DFT results

K2CdSiSe4 (space group I-42m) by GGA-PBEsol => average electron effective mass 0.22 mₑ
TiHf3B4 (space group Pmm2) by GAM => density of states N(E) averaged over approximately E_F ± 0.2 eV 0.531 states/eV per atom
ScW5 (space group Cmmm) by GGA-PBEsol => lowest optical phonon frequency at Γ (imaginary shown as negative) 142.3 cm^-1, electron-phonon coupling constant λ 0.369, mean free path of electrons at 300 K 11.61 nm
silver aluminum telluride (space group I-42d) by MN12-SX => calculated bandgap energy 2.1 eV; vs observed: band gap 2.3 eV